PBE0@PBE run on In2Si2O7 in C2/m, at 5 GPa finished: calculated E_gap = 5.5 eV
DFT (LDA) run on ordered MnSe0.5Te0.5 in R3m, #160, AFM, alternating (10-10) planes finished: calculated E_gap = 0.8 eV; vs experiment: MnSe0.5Te0.5 (alloy, P63mc): band gap = 2.7 eV (film, UV-visible optical transmission)
GLLB-SC run on Na2Zn2O3 in P43212, +2% biaxial strain in the (100) plane finished: calculated E_gap = 3.4 eV
DFT-PBE run on ordered Ba1.5Sr0.5Bi in Immm, #71, biaxially strained by +1.5% in the (010) plane, cell otherwise fixed finished: calculated E_gap = 0.0 eV